Computed values

compound & symmetry & functional & formation energy [eV/atom] & experimental value \\
\hline
SrAg intermetallic & Pnma & DFT (r2SCAN) & -0.29 & - \\
BiSbTe & P3m1 & r²SCAN+rVV10 & -0.14 & - \\
LaCu$_4$Al$_6$ intermetallic & P-6m2 & DFT (r2SCAN) & -0.37 & - \\
tantalum iridium boride (Ta$_2$Ir$_3$B$_5$) & Cmcm & DFT (r2SCAN) & -0.28 & - \\
copper beryllium chloride (Cu$_2$BeCl$_4$) & I-42m & DFT (r2SCAN) & -1.02 & - \\
gold oxide (Au$_2$O$_3$) & Fdd2 & DFT (r2SCAN) & -0.13 & formation enthalpy -0.027 eV per atom (by differential scanning calorimetry) \\
(NO2)8TaSb7F48 & Immm & optB86b-vdW & -1.76 & - \\
InAsSe & Cmcm & r²SCAN+rVV10 & -0.27 & - \\
strontium aluminum nitride (Sr$_3$Al$_3$N$_5$) & P-1 & DFT (r2SCAN) & -1.30 & - \\
Sc$_2$GeTe$_4$ & R-3m & vdW-DF-cx & -0.86 & - \\
CsSbSe$_2$ & P2$_1$/c & DFT (r2SCAN) & -0.85 & - \\
calcium hafnium nitride (CaHfN$_2$) & R-3m & hybrid DFT (HSE06) & -1.64 & - \\
CsAg & R-3m & r²SCAN+rVV10 & 0.07 & - \\
GaCu$_2$GePS$_3$ & Cm & DFT (r2SCAN) & -0.49 & - \\
Sr$_2$Pt$_5$Cu$_5$ intermetallic & Cmmm & DFT (r2SCAN) & -0.43 & - \\
silver magnesium tin sulfide (Ag$_2$MgSnS$_4$) & I-42m & r²SCAN+rVV10 & -0.64 & - \\